Simulation summary

Calculations on CoNiSi4 in P4/mmm (+2% uniaxial strain along [001], other dimensions held) with DFT-PBE (remark: without LO-TO splitting) yield a maximum zone-center phonon frequency (no LO-TO splitting) of 383 cm⁻¹.
With DFT-PBEsol, we obtain for Zn4PdPt3 in #25 ((001) plane strained biaxially by +2.25%) an atomic volume of 14.3 A^3/atom.
With SevenNet-l3i5+D3(BJ) (machine-learned potential), we obtain for GaSc4YN6 in #99 (-1% [001] uniaxial strain) an elastic strain energy of 0.763 meV atom⁻¹ and a longitudinal stress in uniaxial tension (+) or compression (−) of -2.247 GPa.
Calculations on YGaLa2O6 in #148 with WC yield a hole effective mass m_h* harmonically averaged over directions of 1.289 m0.
Calculations on YLi2Te2F in #65 with BLYP yield an atomic volume of 28.4 A^3/atom.
Calculations on a 2D slab of ReMoV2SeS7 (constrained to the W2MoReSeS7 lattice) with HSEsol yield a calculated bandgap energy of 1.25 eV.
Measurements on unstrained SnSe (Fm-3m) find a volume of 27.27 Å³/atom (diffraction). Calculations on rock-salt SnSe in Fm-3m (-2.4% biaxial strain in the (110) plane) with DFT-PBE yield an atomic volume of 26.9 A^3/atom.
Calculations on Ga3AlP3N in #160 with PET-OMAD-S (machine-learned potential) (remark: without LO-TO splitting) yield a maximum zone-center phonon frequency (no LO-TO splitting) of 554 cm⁻¹.
With DFT-PBE, we obtain for cubic perovskite CaNbO3 in Pm-3m an atomic volume of 13.0 A^3/atom.
With DFT (LDA), we obtain for Sn3HfO8 in #65 a calculated bandgap energy of 0.76 eV.
Calculations on W6BaO18 in #183 ((0001) plane strained biaxially by +3%) with DFT-PBEsol (remark: doubtful) yield an elastic strain energy of 33.62 meV atom⁻¹.
With PBE+D3(BJ), we obtain for LaZrBr2 in R3m (-1% biaxial strain in the (0001) plane) an out-of-plane strain normal to (0001) of 0.554 %.
Calculations on stannite ZnCu2GeSe4 ((001) plane strained biaxially by +1.5%) with DFT-PBEsol yield an out-of-plane strain normal to (001) of -1.908 %.
Calculations on ordered GaP0.2As0.8 in #82 ((001) in-plane biaxial strain of +1.5%, no out-of-plane cell relaxation) with DFT-PBE yield an elastic strain energy of 4.588 meV atom⁻¹ and an average of the two in-plane principal stresses (tension taken as positive) of 2.072 GPa.
With revTPSS, we obtain for Zr3Si3N8 in #146 (constrained to the Ge3Si3N8 lattice) a calculated bandgap energy of 1.74 eV.
Calculations on NbTi2N3 in #139 ((001) in-plane biaxial strain of +2.25%, no out-of-plane cell relaxation) with PET-OMat-S (machine-learned potential) yield an elastic strain energy of 20.15 meV atom⁻¹ and an average of the two in-plane principal stresses (tension taken as positive) of 13.34 GPa.
With PET-MAD-S 1.6 (machine-learned potential), we obtain for Al4CuPt in #123 a bulk modulus B of 121 GPa.
With PET-OMat-S (machine-learned potential), we obtain for Ga4P2AsSb in Amm2 a θ_D from the mean sound velocity of 327.6 K.
When unstrained CrBiO3 (C2/c) is measured, the saturation moment per atom is 0.01 μB (in a saturating field, approximate weak net moment of antiferromagnet, below 120 K). Calculations on CrBiO3 in #155 (-1% [0001] uniaxial strain) with DFT-PBEsol yield a net magnetization of 0.60 μB/atom.
Calculations on Ga16Co2CrY4 in #123 with DFT-PBE yield an atomic volume of 17.9 A^3/atom.
With DFT-PBEsol, we obtain for PdCoSi2 in #123 an a-axis length of 2.812 Å, a c-axis length of 6.151 Å, a mass per unit volume of 7.564 g/cm^3 and a mean nearest-neighbor separation of 2.461 Å.
In the lab, unstrained AgI (P6mm) shows a volume of 34.45 Å³/atom (diffraction). With DFT-PBEsol, we obtain for rock-salt AgI ((001) plane strained biaxially by +1.6%) an atomic volume of 27.3 A^3/atom.
With PBE+D3(BJ), we obtain for ReSeTe in #160 a ΔH_f of 0.07 eV per atom.
Calculations on SnGeSb4Te8 in #8 with PET-OMAD-S (machine-learned potential) yield a ΔH_f of -0.05 eV per atom.